Simulation summary

Mg at the Sb position (MgSb) in tellurantimony (antimony telluride) (doped with 12.5% magnesium) was studied in r²SCAN+D3(BJ), where its unit-cell parameter a equals 4.243 Å, its c-axis lattice parameter equals 30.62 Å, its ⟨d⟩ from the doped site to its 6 NNs equals 2.975 Å and its atomic volume change ΔΩ/Ω_0 equals -2.685 %.

Within PBEsol, the (11-20) surface of SnGe3 in P3m1 (8.3 Å film, hydrogen-capped) is found to have an ionization potential of 4.64 eV.

Within PBE, a neutral S monovacancy (VS) (next to 3 W) in TaWS4 in No. 187 (24 atoms/cell) is found to have an average DOS within approximately ±0.4 eV of the Fermi level of 0.384 states/eV per atom.

Within LDA, chalcopyrite silver gallium sulfide in No. 122 is found to have a theoretical lowest direct band-gap energy E_dir of 0.715 eV. As measured, it has a band gap of 2.7 eV (300 K, thermal gap).

Within PBE, Au at the Ni position (AuNi) (site 5 of 5) in Pt3Ni5Si8 in No. 6 (on 1 of 10 sublattice sites) is found to have a unit-cell parameter a of 5.392 Å, a lattice constant b of 3.492 Å, a c-axis lattice parameter of 11.70 Å, a ⟨d⟩ from the doped site to its 10 NNs of 2.682 Å and an atomic volume change ΔΩ/Ω_0 of 2.319 %.

Within PET-MAD-S 1.6 (machine-learned potential), Pb2GeSi9C12 in No. 156 is found to have a transverse wave speed c_T in a polycrystalline solid of 5.271 km s⁻¹ and a Debye temperature from elastic constants of 764.4 K.

Within PBEsol, a neutral Sc vacancy in ScY2AlN4 in P-42m (32-atom cell) is found to have a net μ_spin per cell of 2.926 Bohr magnetons and a largest local spin magnetic moment μ_spin of 0.342 Bohr magnetons.

the BaAgBi(11-20) surface in No. 194 (slab thickness = 9.8 Å) was studied in SevenNet-l3i5+D3(BJ) (machine-learned potential), where its specific surface energy equals 0.73 J m⁻².

the tin dioxide(100) surface in No. 137 (slab thickness = 14.4 Å) was studied in r2SCAN, where its ionization potential equals 6.95 eV. Experimentally, SnO2 (P42/mnm) has an ionisation energy of 8.6 eV.

the hexagonal hafnium diboride(11-20) surface (slab thickness = 7.8 Å) was studied in r2SCAN, where its specific surface energy equals 3.76 J m⁻².

Mg at the Au position (MgAu) (next to 8 Cu and 4 Pd) in PdAu2Cu5 in No. 123 (on 1 of 8 sublattice sites) was studied in r2SCAN, where its ΔE_sub equals -0.56 eV.

MgZn3CdO5 in Cm was studied in SevenNet-l3i5 (machine-learned potential), where its formation energy referenced to the Cm phases of MgZn4O5 and MgCd4O5 equals 8.577 meV atom⁻¹.

Within PW91, gallium phosphide in No. 166 (at a (0001) biaxial strain of +0.75%) is found to have a theoretical widest DOS gap near the Fermi level E_F of 0.666 eV and a theoretical energy gap between occupied and unoccupied states of 0.666 eV. When unstrained GaP (F-43m) is measured, the band gap is 2.27 eV.

Within LDA, the 3C-aluminum nitride(110) surface (slab thickness = 13.8 Å) is found to have an E_vac − E_CBM of 3.15 eV. Experimentally, AlN (P63mc) has an electron affinity of 1.9 eV.

Within r²SCAN+D4, a nanosheet of antimony selenide in No. 62 (1L) is found to have an ionization potential of 5.34 eV. Measurements on Sb2Se3 (orthorhombic, Pbnm setting, Pnma) find an ionisation energy of 5.13 eV ((100) face, XPS valence band edge and secondary electron cut-off).

Sc2InAlO6 in No. 8 was studied in PBE, where its hole eff. mass (directional harmonic avg.) equals 3.229 m₀.

Within LDA, a neutral Hf monovacancy (VHf) (next to 2 Hf, 10 Si and 2 Ta) in Hf3TaSi8 in No. 21 (24 atoms/cell) is found to have an average DOS within approximately ±0.4 eV of the Fermi level of 0.348 states/eV per atom.

Sb at the S position (SbS) in Cd2STe in No. 156 (ε_biaxial = +3%, strain plane (0001) in the ordered-cell basis, Sb doping level 11.1%) was studied in PBEsol, where its theoretical widest DOS gap near the Fermi level E_F equals 0.211 eV and its theoretical energy gap between occupied and unoccupied states equals 0.000 eV.

Within PBEsol, PtSSe in No. 156 is found to have an average v_F of 3.535 10⁵ m/s.

La6Ag2SiGeS14 in No. 143 was studied in r2SCAN, where its effective mass of electrons equals 1.02 m₀.

ZrScN2 in No. 123 was studied in MACE-MPA-0 (machine-learned potential), where its formation energy referenced to the Fm-3m phases of ScN and ZrN equals -43.46 meV atom⁻¹.

Sn at the Ge position (SnGe) (site 1 of 4) in NbMoGe4 in No. 26 (doped with 6.25% tin) was studied in PBEsol, where its unit-cell parameter a equals 3.464 Å, its lattice constant b equals 8.781 Å, its c-axis lattice parameter equals 6.438 Å, its ⟨d⟩ from the doped site to its 10 NNs equals 2.875 Å and its atomic volume change ΔΩ/Ω_0 equals 1.702 %.

the AlBNSb(11-20) surface in No. 160 (slab thickness = 8.5 Å) was studied in PBEsol, where its mean nearest-neighbour (NN) spacing equals 1.785 Å, its separation of the film's two opposite outermost atomic planes equals 7.824 Å and its shortest nearest-neighbor distance equals 1.413 Å.

Within PBE, a neutral Si monovacancy (VSi) (site 2 of 4) in PbSi4C5 in No. 160 (30-atom host supercell, chemical potentials taken from the elemental phases) is found to have a formation energy E_f of 0.86 eV.